Calculated properties

With PET-OMat-S (machine-learned potential), we obtain for TaWC (space group P3m1, trigonal) a C44 of 113.5 GPa, an isotropic Poisson ratio (VRH) of 0.297, an aggregate compressional wave velocity VP of 5.280 km s⁻¹, a speed of sound (shear waves, polycrystal) of 2.837 km s⁻¹ and a θD from the mean sound velocity of 398.2 K. Calculations on VPt2S6 (space group C2/m) with PBE+D3(BJ) yield a net magnetic moment μ of 0.13 μB per atom. With PBE, we obtain for Li2Mn3SbO8 (space group C2/m, monoclinic) a V/N of 11.2 Å³/atom. Calculations on Ti3AlC2 MAX phase (ε_[0001] = +1.5%, uniaxial) with PBEsol yield an a of 3.044 angstrom, a lattice parameter c of 18.78 angstrom, a ρ_calc of 4.290 g/cm3, a nearest-neighbor distance averaged over all atoms of 2.223 angstrom, a shortest Al–neighbor distance in the first coordination shell of 2.916 angstrom and a maximum distance from Al to its first-shell neighbors of 3.044 angstrom. When unstrained Ti3AlC2 (312 MAX phase, P63/mmc) is measured, a = 3.078, c = 18.579 Å (polycrystal, XRD Rietveld refinement) and the density is 4.2 g/cm³. With PBE+U, we obtain for Sr4V6WO16 (space group I-43m, cubic) a V/N of 19.6 Å³/atom. With PW91, we obtain for a sheet of InGaS2 a conduction band minimum below the vacuum level of 4.49 eV. Calculations on IrNi3Ge2Si2 (space group Pm, monoclinic) ((001) biaxial strain, ε = +1%) with RPBE yield an electronic density of states near the Fermi level (within about 0.2 eV) of 0.292 states/eV per atom. Calculations on AuI (space group P42/ncm) with LDA yield a K0 of 24 GPa. As measured, AuI (P42/ncm) has a bulk modulus of 18.1 GPa (295 K, synchrotron powder XRD in a diamond-anvil cell to 3.3 GPa). Calculations on MgZnO2 (space group Cm, monoclinic) (at 6 GPa) with HSE06@PBE yield a theoretical direct gap Eg,dir of 3.874 eV. As measured, MgZnO2 (alloy, P63mc) has a band gap of 4.5 eV (film). Calculations on MgZnSe2 (space group Cm, monoclinic) (under uniaxial strain of +2.4% in the [001] direction, other dimensions fixed) with PBEsol yield a nearest-neighbor distance averaged over all atoms of 2.493 angstrom, a shortest Mg–neighbor distance in the first coordination shell of 2.555 angstrom and a maximum distance from Mg to its first-shell neighbors of 2.620 angstrom. With PET-OMAD-S (machine-learned potential), we obtain for W2MoO9 (space group Cmmm, orthorhombic) a G_Hill of 108.0 GPa and a Young's modulus (Voigt–Reuss–Hill average) of 268.2 GPa. Calculations on m-HfO2 with GLLB-SC (remark: doubtful) yield a hole effective mass mh* harmonically averaged over directions of 3.584 m_0.